Computed values

At the MACE-MPA-0 (machine-learned potential) level, orthorhombic Cu2FePd6 [No. 69] shows a formation energy of -0.11 eV per atom.
According to PET-MAD-S 1.6 (machine-learned potential), Nb8Al [Fmmm] has a formation energy of -0.07 eV per atom.
According to r2SCAN+rVV10, tetragonal Mg2Si [No. 129] (remark: doubtful: it includes the strain energy of another functional's geometry) has a formation energy of -0.08 eV per atom. As measured, Mg2Si (Fm-3m) has a formation enthalpy of -67 kJ/mol.
At the OFR2 level, orthorhombic As4Cs8KNaRb2 [No. 44] (remark: doubtful: it includes the strain energy of another functional's geometry) shows a formation energy of -0.37 eV per atom.
At the PET-OMat-S (machine-learned potential) level, orthorhombic ordered Si1.5Ge0.5C [No. 31] shows a formation energy of 0.08 eV per atom.
According to MACE-MPA-0 (machine-learned potential), Sc2TiRh3 [P4/mmm] has a formation energy of -0.93 eV per atom.
According to r2SCAN+rVV10, CoRhF6 [R-3] has a formation energy of -2.00 eV per atom.
According to MACE-MPA-0 (machine-learned potential), tetragonal AlFe5Si4 [No. 123] has a formation energy of -0.50 eV per atom.
According to HSE, monoclinic Ag2Ca8Rh [No. 12] (remark: doubtful: it includes the strain energy of another functional's geometry) has a formation energy of -0.18 eV per atom.
At the DFT-LDA level, Co2Al5 [P63/mmc] (remark: doubtful: it includes the strain energy of another functional's geometry) shows a formation energy of -0.49 eV per atom. Experiment gives Co2Al5 (P63/mmc) a formation enthalpy of -70 kcal/mol (298 K).
At the r²SCAN level, triclinic C6Nb3Ru4Ta [No. 1] shows a formation energy of -0.20 eV per atom.
At the optB88-vdW level, tetragonal Ge2Se7Sn6Te [No. 139] (remark: doubtful: it includes the strain energy of another functional's geometry) shows a formation energy of -0.40 eV per atom.
According to r²SCAN, rhombohedral AlLaO3 [No. 167] has a formation energy of -3.69 eV per atom. As measured, it has a formation enthalpy of -1801.6 kJ/mol (perovskite, 298 K).
According to MACE-MPA-0 (machine-learned potential), tetragonal Co8Ni3PtW4 [No. 139] has a formation energy of -0.03 eV per atom.
According to GGA-PBEsol, trigonal Co3Fe3Ni4 [No. 156] has a formation energy of 0.02 eV per atom.
According to PET-MAD-S 1.6 (machine-learned potential), tetragonal AsPtSr [No. 109] has a formation energy of -1.17 eV per atom.
At the MACE-MPA-0 (machine-learned potential) level, La2O3 [Pnma] shows a formation energy of -3.52 eV per atom. In the lab, La2O3 (P-3m1) shows a formation enthalpy of -447.3 kcal/mol.
According to MACE-MPA-0 (machine-learned potential), orthorhombic HfO8SiTi2 [No. 35] has a formation energy of -3.14 eV per atom.
According to DFT-LDA, tetragonal MgPt2SnSr [No. 119] (remark: doubtful: it includes the strain energy of another functional's geometry) has a formation energy of -0.81 eV per atom.
According to MACE-MPA-0 (machine-learned potential), tetragonal MnNi3Sn8 [No. 89] has a formation energy of -0.09 eV per atom.
At the r2SCAN+SOC level, MgPt5Ag2 [I4/mmm] (remark: doubtful: it includes the strain energy of another functional's geometry) shows a formation energy of -0.28 eV per atom.
At the vdW-DF level, monoclinic Cu2S3SiTeZn [No. 9] (remark: doubtful: it includes the strain energy of another functional's geometry) shows a formation energy of -0.41 eV per atom.
At the r2SCAN+D3(BJ) level, a 2D sheet of monoclinic Hf3SSe9Zr2 [No. 8] (1 layer) shows a formation energy of -1.51 eV per atom.
According to r2SCAN+SOC, tetragonal Hf2RuZn [No. 123] has a formation energy of -0.52 eV per atom.